First-principles data

We ran PBE on a sheet of GeSe2 and found that its density of states within about 0.2 eV of the Fermi level is 0.288 states/eV per atom.
When ZrO2 in P42/nmc is calculated with SevenNet-l3i5 (machine-learned potential), the energy of formation is -3.31 eV/atom. Measurements on ZrO2 (baddeleyite, P21/c) find a formation enthalpy of -1097.5 kJ/mol (298.15 K).
We ran EAM (force field) on CoFePt2Ni4 in Pmmm (+0.8% (001) biaxial strain) and found that its energy relative to the unstrained cell is 0.646 meV/atom and its mean in-plane stress, positive in tension is 1.076 GPa.
We ran PBE on tetragonal WSi2 in I4/mmm and found that its volume is 13.7 Å³/atom. When it is measured, the volume is 13.48 Å³/atom (diffraction).
We ran PBE on HfTiO4 in I-4m2 (remark: doubtful) and found that its lowest optical phonon at the zone centre (negative if imaginary) is -140.1 cm⁻¹.
When TiTaWSi6 in P2 (uniaxially strained by -1.5% along [001]) is calculated with PBEsol, the volume is 13.6 Å³/atom.
When LaYO3 in P3m1 (pressurized to 20 GPa) is calculated with CHGNet 0.3.0+D3(BJ) (machine-learned potential), the volume is 13.0 Å³/atom.
When WPBr in P-6m2 is calculated with RPBE, the density of states within about 0.2 eV of the Fermi level is 0.835 states/eV per atom.
We ran PBE+U on Cs4NiGe2O7 in P-1 and found that its volume is 23.1 Å³/atom.
We ran PBEsol on Ti2CN in Pmm2 (ε = +1.6% along [010], all other strain components zero) and found that its density of states within about 0.2 eV of the Fermi level is 0.757 states/eV per atom, its mean Fermi velocity is 2.257 10⁵ m/s, its energy relative to the unstrained cell is 3.568 meV/atom and its uniaxial stress, positive in tension is 6.944 GPa.
When LiAuCl2 in P3m1 is calculated with PBE, the density is 4.836 g/cm³, the mean distance to the nearest neighbour is 2.379 Å, the lattice constant a is 3.978 Å, the lattice constant c is 6.887 Å and the mean distance from the Au site to its 4 nearest neighbours is 2.621 Å.
We ran PBE on MgMnS2 in P-4m2 and found that its mean electron mass is 1.71 m_e.